Simulation summary

* CoCu$_2$Ni [C2/m]: HSE03 (remark: doubtful) average volume per atom 12 Å3/atom
* Ir$_5$Rh$_3$ [P4/mmm]: r²SCAN+rVV10 DOS near E$_F$ (about ±0.2 eV) 0.946 states/eV per atom
* In3AlS6 [Cm]: rVV10 calculated E$_g$ 0.8 eV
* B2 RuZr: r²SCAN DOS near E$_F$ (about ±0.4 eV) 0.319 states/eV per atom, max. Γ phonon freq. (computed cell) 226.0 1/cm
* At$_2$HSc [P6$_3$/mmc], lattice fixed to that of YHAt$_2$: DSH calculated E$_g$ 3.1 eV
* SnSiO4 [C2221]: HSE calculated E$_g$ 4.9 eV
* NiSe2 [P-3m1], +2.4% biaxial strain in the (0001) plane, other dimensions held: vdW-DF-cx calculated E$_g$ 0.0 eV
* Mg2HgN2 [I4/mmm]: GGA-PBEsol DOS near E$_F$ (about ±0.2 eV) 0.227 states/eV per atom
* ordered Pt$_2$Si$_{0.5}$Ge$_{0.5}$ [Imma]: MACE-MPA-0 (machine-learned potential) heat of formation -0.4 eV/atom
* MoSnS2Te2 [C2]: TM (remark: doubtful) hole effective mass m$_h$* harmonically averaged over directions 0.445 mₑ
* Ag$_3$Cs$_3$P$_2$ [R$\bar{3}$m]: PET-OMAD-S (machine-learned potential) heat of formation -0.3 eV/atom
* Zr3Sc3Ru2Pd4 [I4/mmm]: HSE DOS near E$_F$ (about ±0.4 eV) 0.490 states/eV per atom
* CNbTi$_2$ [C2/m]: r²SCAN average volume per atom 14 Å3/atom
* InNi$_6$Sb [P$\bar{6}$m2]: MS2 DOS near E$_F$ (about ±0.2 eV) 0.742 states/eV per atom
* AuBa$_4$Cu [P2/m]: GGA-PBEsol DOS near E$_F$ (about ±0.4 eV) 0.914 states/eV per atom, max. Γ phonon freq. (computed cell) 101.1 1/cm, Ba$_2$Cu–Ba$_2$Au mixing energy (I4/mmm endmembers as reference) 0.633 meV per atom
* ordered BeSn$_{0.5}$Ge$_{0.5}$P$_2$ [I$\bar{4}$]: EV93 hole effective mass m$_h$* harmonically averaged over directions 0.273 mₑ
* MgGeN$_2$ (magnesium germanium nitride) [R3m]: PET-OMat-S (machine-learned potential) lowest zone-center optical phonon frequency (negative if imaginary) 143.3 1/cm
* N$_2$SnTi$_3$ [P6$_3$/mmc]: rev-vdW-DF2 (remark: doubtful: it includes the strain energy of another functional's geometry) heat of formation -1.4 eV/atom
* 3C-silicon carbide [F$\bar{4}$3m], +1% (111) biaxial strain: GGA-PBEsol (remark: without LO-TO splitting) ω$_{max}$(Γ) 783 1/cm [measured: unstrained SiC (3C (zinc blende), F-43m): highest zone-centre phonon 797.5 cm⁻¹ (292 K, FTIR reflectance)]
* ordered Ba$_{0.5}$Sr$_{0.5}$CaSi [Pmn2$_1$]: r²SCAN m$_e$* 0.26 mₑ
* CoGeMnTi [F$\bar{4}$3m]: GGA-PBEsol isotropic shear modulus μ (Hill approximation) 120.8 GPa, VRH-averaged elastic modulus E 307.1 GPa, elastic stiffness coefficient c$_{11}$ 381.4 GPa, elastic stiffness coefficient c$_{12}$ 144.9 GPa, elastic stiffness coefficient c$_{44}$ 122.5 GPa, Poisson's ratio ν$_H$ in the Hill approximation 0.271
* As$_2$Cu$_3$W [P$\bar{4}$m2]: r²SCAN+SOC DOS near E$_F$ (about ±0.2 eV) 0.300 states/eV per atom
* Al$_3$Ge$_2$PdSr$_3$ [P$\bar{6}$2m]: LDA heat of formation -0.6 eV/atom
* C$_2$Cr$_2$Sr [I4/mmm]: HSE average volume per atom 15 Å3/atom
* CuIn [P6$_3$/mmc]: rev-vdW-DF2 lowest zone-center optical phonon frequency (negative if imaginary) 96.96 1/cm
* ordered Ba$_{0.5}$Ca$_{0.5}$NiRuGe$_2$ [C222]: HSE heat of formation -0.5 eV/atom
* PRbSn [P3m1]: GGA-PBEsol (remark: without LO-TO splitting) ω$_{max}$(Γ) 296 1/cm
* BeCd$_4$SSe$_4$ [Imm2]: GGA-PBEsol hole effective mass m$_h$* harmonically averaged over directions 0.209 mₑ, isotropic shear modulus μ (Hill approximation) 18.72 GPa, VRH-averaged elastic modulus E 50.71 GPa, Poisson's ratio ν$_H$ in the Hill approximation 0.354, speed of sound (longitudinal, polycrystalline) 3.923 km s⁻¹
* AsNa$_2$Rb [R$\bar{3}$m]: BEEF-vdW heat of formation -0.3 eV/atom
* GeLaNi [P4/nmm], lattice fixed to that of LaRuGe: vdW-DF3-opt1 DOS near E$_F$ (about ±0.2 eV) 0.826 states/eV per atom
* CaMgNb2B8 [Immm]: PET-OMat-S (machine-learned potential) average volume per atom 10 Å3/atom
* HgHCl [P1]: optB88-vdW average volume per atom 22 Å3/atom